First-principles data

[DFT-PBEsol] ZnSn2MgO4 (Pm, No. 6): calculated energy band gap = 1.42 eV
[DFT (LDA)] CsNa2CuS2 (P4mm): heat of formation = -0.59 eV per atom
[DFT-HSE06] HfSi2O6 (C222, No. 21): calculated smallest direct gap = 6.965 eV
[DFT (LDA)] InNiCo (P3m1, No. 156), +3% equibiaxial strain in (0001), other strain components zero: magnetic moment per atom = 0.40 μB per atom
[DFT-PBEsol] B2 AlRu (Pm-3m, No. 221), constrained to the RuGa lattice: bulk modulus = 208 GPa; vs observed: unstrained AlRu (Pm-3m): bulk modulus 208 GPa
[DFT-PBEsol] NbAgOH3 (P-1, No. 2): calculated energy band gap = 0.00 eV
[DFT (LDA)] Ti2CaBaO6 (I-42m, No. 121), constrained to the SrCaTi2O6 lattice: average nearest-neighbor distance = 2.044 Å, mean bond length between the Ba site and its 12 nearest neighbours = 2.713 Å
[WC] CrB-type NiB, uniaxial strain ε = -0.75% along [001]: electronic DOS in a window of about ±0.2 eV centered on the Fermi energy = 0.281 states/eV per atom, mean Fermi speed = 4.748 10⁵ m/s
[DFT-PBEsol] PbCl2-type CaF2, uniaxial strain ε = -2% along [010]: average volume per atom = 12.1 Å^3/atom; vs observed: unstrained CaF2 (Fm-3m): volume 13.59 Å³/atom (298 K, diffraction)
[MACE-MPA-0 (machine-learned potential)] Ti2N2O (Cmc21, No. 36): lowest zone-center optical phonon frequency (negative if imaginary) = 79.79 cm-1
[SCAN] AsSbS3, freestanding sheet (remark: doubtful): electron affinity χ = 4.78 eV
[SevenNet-0 (machine-learned potential)] AlInAsSb (P3m1, No. 156), +1.5% equibiaxial strain in (10-10), other strain components zero: lowest zone-center optical phonon frequency (negative if imaginary) = 56.56 cm-1
[DFT-PBE] ZrTi3Si4 (Pmmm): electronic DOS in a window of about ±0.2 eV centered on the Fermi energy = 0.547 states/eV per atom
[LDA (VWN)] Al5P4As (I-4, No. 82), uniaxial strain ε = +2.4% along [001]: calculated smallest direct gap = 1.700 eV
[DFT-PBEsol] AuTe2I (Pmma, No. 51), -1% biaxial strain parallel to (001): average volume per atom = 29.6 Å^3/atom; vs observed: unstrained AuTe2I (Pmma): volume 30.24 Å³/atom (diffraction)
[DFT-r2SCAN] CrCu2F5 (C2/c, No. 15): largest single-site spin moment (m_max) = 2.960 μB
[DFT-r2SCAN] AlNbO4 (Pbcn): average volume per atom = 10.0 Å^3/atom
[GW (G₀W₀@PBE)] c-BP, -2.4% biaxial strain parallel to (110): calculated energy band gap = 1.50 eV; vs observed: unstrained BP (zinc blende, F-43m): band gap 2.0 eV
[DFT-PBE] InGaCu2S4 (I-4, No. 82): average volume per atom = 20.5 Å^3/atom
[DFT (LDA)] YSc2In2N5 (Cm) (remark: doubtful: it includes the strain energy of another functional's geometry): heat of formation = -1.51 eV per atom
[SCAN] CuPt-ordered AlGaAs2: average volume per atom = 22.8 Å^3/atom
[rev-vdW-DF2] TiReS2Te2 (P3m1): heat of formation = -0.53 eV per atom
[DFT (LDA)] Cd3PbSe4 (Cm, No. 8), -1.2% biaxial strain parallel to (100): average volume per atom = 27.0 Å^3/atom
[DFT (LDA)] CuGaSe2 (Pmn21), +2% biaxial strain in the (100) plane, other dimensions held: average nearest-neighbor distance = 2.383 Å, shortest center-to-vertex distance in the Ga coordination polyhedron = 2.365 Å, first-shell Ga bond distance (max.) = 2.513 Å
[PBE+U] V2Mo4InO17 (P-3m1): average volume per atom = 15.7 Å^3/atom
[DFT-r2SCAN] MoTa5N6 (P-6m2, No. 187), -1.2% biaxial strain parallel to (0001): average volume per atom = 10.5 Å^3/atom
[DFT-PBE] GaAl3N2As2 (Fmm2, No. 42), under +3% shear between [001] and [010]: average nearest-neighbor distance = 2.104 Å, shortest center-to-vertex distance in the Ga coordination polyhedron = 2.157 Å, first-shell Ga bond distance (max.) = 2.395 Å
[RPBE] rutile GeO2 (P42/mnm), +2.4% biaxial strain in the (001) plane: calculated energy band gap = 1.12 eV; vs observed: unstrained GeO2 (rutile, P42/mnm): band gap 4.68 eV (10 K, optical absorption)
[DFT-PBEsol] Be5HgTe6 (Cm, No. 8): polycrystalline transverse sound velocity = 2.384 km s⁻¹, elastic Debye temperature θD = 273.9 K
[DFT (LDA)] Cu2NiSn (Fm-3m): electronic DOS in a window of about ±0.2 eV centered on the Fermi energy = 0.411 states/eV per atom, mean Fermi speed = 7.656 10⁵ m/s
[GW (G₀W₀@PBE)] PbSnSeTe (Pmn21, No. 31): calculated smallest direct gap = 0.975 eV
[PET-OMat-S (machine-learned potential)] SiAl7 (P4/mmm): lowest zone-center optical phonon frequency (negative if imaginary) = 97.05 cm-1